Calculated properties

We ran r2SCAN+U on Mg3Fe2Si3O12 (space group Ia-3d) and found that its volume is 9.9 Å³ per atom. In experiments on it, the volume is 9.45 Å³/atom (diffraction).
We ran r²SCAN on CrPdAl2 (space group P4/mmm) and found that its volume is 14.3 Å³ per atom.
We ran r²SCAN on Li3GaGeO5 (space group Pna21) and found that its volume is 10.6 Å³ per atom.
We ran r²SCAN on Ag7S5 (space group No. 12) and found that its volume is 19.4 Å³ per atom.
We ran r²SCAN on SrMgAgGe2 (space group No. 119) and found that its volume is 22.1 Å³ per atom.
When CsSc(CO3)2 (space group No. 15) is calculated with r²SCAN, the volume is 14.4 Å³ per atom.
We ran r2SCAN+rVV10 on FrAmTe4 (space group No. 125) and found that its volume is 38.5 Å³ per atom.
When Rb2AsI5 (space group No. 107) is calculated with r2SCAN+rVV10, the volume is 44.6 Å³ per atom.